DFT results

CaCo₃V₄O₁₂ in Im3̄
functional: r2SCAN
enthalpy of formation: -2.26 eV atom⁻¹

Fe3Al2B2 in Cmmm
functional: r2SCAN
enthalpy of formation: -0.27 eV atom⁻¹

FeB-type YPt in Pnma
functional: r2SCAN
enthalpy of formation: -1.35 eV atom⁻¹
expt.: formation enthalpy = -208 kJ/mol (powder, direct synthesis calorimetry at 1473 K)

ZnIn2Te4 in P2/m
functional: r2SCAN+rVV10
enthalpy of formation: -0.42 eV atom⁻¹

Ruddlesden–Popper Ba₃Sn₂O₇
functional: HSE06
enthalpy of formation: -2.34 eV atom⁻¹

Y₃Bi₂Se in P3̄m1
functional: r2SCAN
enthalpy of formation: -1.40 eV atom⁻¹

MgMnO₃ in R3̄
functional: r2SCAN+U
enthalpy of formation: -2.39 eV atom⁻¹

MgHgGe2P4 in I-4
functional: r2SCAN
enthalpy of formation: -0.21 eV atom⁻¹

Ca₄Pd₅PtP₆ in Immm
functional: r2SCAN
enthalpy of formation: -1.03 eV atom⁻¹

PrNdSb₄ in C2/m
functional: rev-vdW-DF2
enthalpy of formation: -0.84 eV atom⁻¹

SrMn₄O₈ in C2/m
functional: r2SCAN
enthalpy of formation: -2.26 eV atom⁻¹

CaAg2SiSe4 in I222
functional: r2SCANh
enthalpy of formation: -0.84 eV atom⁻¹

Fe₂IrSi in F4̄3m
functional: r2SCAN
enthalpy of formation: -0.37 eV atom⁻¹

Pa₃Si in Pm3̄m
functional: r2SCAN
enthalpy of formation: -0.32 eV atom⁻¹

Gd₂Co₅B₄ in Fmmm
functional: r2SCAN
enthalpy of formation: -0.42 eV atom⁻¹

V₂Cu in Immm
functional: r2SCAN
enthalpy of formation: 0.14 eV atom⁻¹

half-Heusler TaRuSb
functional: r2SCAN
enthalpy of formation: -0.46 eV atom⁻¹

Sr₃TaAs₃O in Pnma
functional: HSE06
enthalpy of formation: -1.58 eV atom⁻¹

Ho₂Hg in I4/mmm
functional: rev-vdW-DF2
enthalpy of formation: -0.34 eV atom⁻¹

Ca₂CuBe₂P₃ in P6₃/mmc
functional: r2SCAN+rVV10
enthalpy of formation: -0.89 eV atom⁻¹

Ag₃Pb₂Cl₇ in Cmc2₁
functional: r2SCAN+rVV10
enthalpy of formation: -1.02 eV atom⁻¹

Hg₃BeTe₄ in I4̄2m
functional: r2SCAN
enthalpy of formation: -0.25 eV atom⁻¹

HgNb2Te4 in P3m1
functional: r2SCAN+rVV10
enthalpy of formation: -0.43 eV atom⁻¹

Bi4As3S in Pm
functional: PBEsol
enthalpy of formation: -0.06 eV atom⁻¹

KSr₃Nb₄O₁₂ in Im3̄m
functional: r2SCAN
enthalpy of formation: -3.05 eV atom⁻¹

In2Sb4S9 in P-3c1
functional: HSE06+D3
enthalpy of formation: -0.32 eV atom⁻¹

ZnInON in Pca2₁
functional: r2SCAN
enthalpy of formation: -0.83 eV atom⁻¹

Au₄InSb₃ in Cmmm
functional: r2SCAN+rVV10
enthalpy of formation: -0.05 eV atom⁻¹

SrPd2Au4 in I4/mmm
functional: r2SCAN
enthalpy of formation: -0.46 eV atom⁻¹

Sr₂MnSbO₆ in I4/m
functional: r2SCAN
enthalpy of formation: -2.48 eV atom⁻¹

HfTeO5 in C2/c
functional: HSE06
enthalpy of formation: -2.04 eV atom⁻¹

CsAsF₄ in P2₁
functional: r2SCAN
enthalpy of formation: -2.58 eV atom⁻¹